When Ge2SbAlTe5 (space group P3m1) is calculated with LDA (remark: doubtful: the gap is so narrow that the bands may be crossed or inverted), the calculated bandgap energy is 0.03 eV.

When Nb4VN5 (niobium vanadium nitride) (space group I4/mmm) is calculated with PBE, the calculated bandgap energy is 0.00 eV.

We ran PBEsol on CsAuBr2Cl (space group Cm) (+2% biaxial strain in the (100) plane, other dimensions held) and found that its calculated bandgap energy is 0.51 eV.

When TiW2NbC4 (titanium tungsten niobium carbide) (space group Pmm2) (under an applied pressure of 10 GPa) is calculated with LAK, the calculated bandgap energy is 0.00 eV.

When Cs2LiInI6 (cesium lithium indium iodide) (space group P4/mmm) is calculated with PBE+D3(BJ), the calculated bandgap energy is 0.00 eV.

We ran HSE06@PBE on HgAgAsS3 (space group Cc) ((010)-plane biaxial strain: -0.8%) and found that its calculated bandgap energy is 2.12 eV. When unstrained HgAgAsS3 (Cc) is measured, the optical gap is 1.9 eV (at an unstated temperature).

We ran LDA+U on CSi2O6 (space group C2) and found that its calculated bandgap energy is 5.83 eV.

We ran GW (G0W0 from PBE) on B2 KCl (space group Pm-3m) (on the lattice of TlCl) and found that its calculated bandgap energy is 7.62 eV. Experimentally, unstrained KCl (rock salt, Fm-3m) has a band gap of 8.7 eV (mostly low-temperature values).

We ran PBEsol on InSb2AlN4 (space group P-4m2) and found that its calculated bandgap energy is 0.00 eV.

When ScPO4 (space group I-4) is calculated with GW (G0W0 from PBE), the calculated bandgap energy is 7.36 eV. Experiment gives ScPO4 (I41/amd) a band gap of 7.2 eV.

We ran optB88-vdW on spinel Sn3N4 (remark: doubtful: the gap is so narrow that the bands may be crossed or inverted) and found that its calculated bandgap energy is 0.12 eV. Experiment gives it a band gap of 1.6 eV (γ, spinel, direct, approximate).

We ran LDA on rutile-type RuO2 ((001)-plane biaxial strain: +2%) and found that its calculated bandgap energy is 0.00 eV. In the lab, unstrained RuO2 (rutile, P42/mnm) shows a band gap of 0 eV (metallic, no gap).

When Mg2CdZnO4 (space group P4/mmm) is calculated with PBE, the calculated bandgap energy is 0.17 eV.

We ran HSE06@PBE on ZnSe (space group F-43m) (on the lattice of ZnS) and found that its calculated bandgap energy is 2.89 eV. In the lab, ZnSe (F-43m) shows a band gap of 2.7 eV (p-type).

We ran LAK on intermetallic Li4Rh2ZnPb (space group R3m) and found that its calculated bandgap energy is 0.00 eV.

When Y3Sc2Al2N7 (yttrium scandium aluminum nitride) (space group R3m) (biaxially strained by -1.5% in the (0001) plane, cell otherwise fixed) is calculated with BLYP, the calculated bandgap energy is 0.22 eV.

When tetragonal TiBaO3 is calculated with GW (G0W0 from PBE), the calculated bandgap energy is 3.35 eV. In experiments on TiBaO3 (P4mm), the band gap is 3.25 eV.

When Mo3ReS5Se3 (space group P3m1) (+2.4% uniaxial strain along [11-20]) is calculated with LDA, the calculated bandgap energy is 0.00 eV.

We ran PBEsol on ordered Zr0.5Ti0.5Si2 (space group C2/m) (biaxially strained by +1.6% in the (100) plane, cell otherwise fixed) and found that its calculated bandgap energy is 0.00 eV.

We ran HSE06 on InAl3Sb2As2 (space group Pmm2) and found that its calculated bandgap energy is 1.15 eV.

We ran r2SCAN+rVV10 on Mg2CdZnS4 (magnesium cadmium zinc sulfide) (space group P4/mmm) and found that its calculated bandgap energy is 0.00 eV.

We ran PBEsol on CuGaW2O8 (copper gallium tungsten oxide) (space group P2) (under uniaxial strain of -3.6% in the [001] direction, other dimensions fixed) and found that its calculated bandgap energy is 0.69 eV.

When ordered Hf0.5Zr0.5O2 (space group P-4m2) (+1.6% uniaxial deformation along [001]) is calculated with HSE06@PBE, the calculated bandgap energy is 6.32 eV.

We ran PBEsol on Ti3GeO8 (space group Cm) (biaxially strained by +3% in the (100) plane, cell otherwise fixed) and found that its calculated bandgap energy is 2.27 eV.

We ran HSEsol on cubic double perovskite OsCdBa2O6 (under an applied pressure of 3 GPa) and found that its calculated bandgap energy is 0.00 eV.

We ran PBE on HfZrV2Si4 (space group Pmmm) (on the lattice of HfZrTi2Si4) and found that its calculated bandgap energy is 0.00 eV.

We ran revTPSS on cubic perovskite RuBaO3 (space group Pm-3m) and found that its calculated bandgap energy is 0.00 eV.

When SrHfO3 (strontium hafnium oxide) (space group P4mm) (under an applied pressure of 10 GPa) is calculated with GW (G0W0 from PBE), the calculated bandgap energy is 5.69 eV. Experiment gives SrHfO3 (cubic perovskite, Pm-3m) at ambient pressure a band gap of 6.1 eV.

When ZrCoBi (space group F-43m) is calculated with r2SCAN0, the calculated bandgap energy is 2.12 eV.

We ran HSEsol on Al5P3As2 (space group I-4m2) and found that its calculated bandgap energy is 2.05 eV.

We ran HSE06@PBE on Ta2O5 (space group Cmmm) (+1.5% uniaxial strain along [001]) and found that its calculated bandgap energy is 3.90 eV. Measurements on unstrained Ta2O5 (phase not stated) find a band gap of 4.0 eV (approximate).

We ran HSE06 on Sn6SSe2Te3 (space group C2) (in the unit cell of Pb6SSe2Te3) and found that its calculated bandgap energy is 0.43 eV.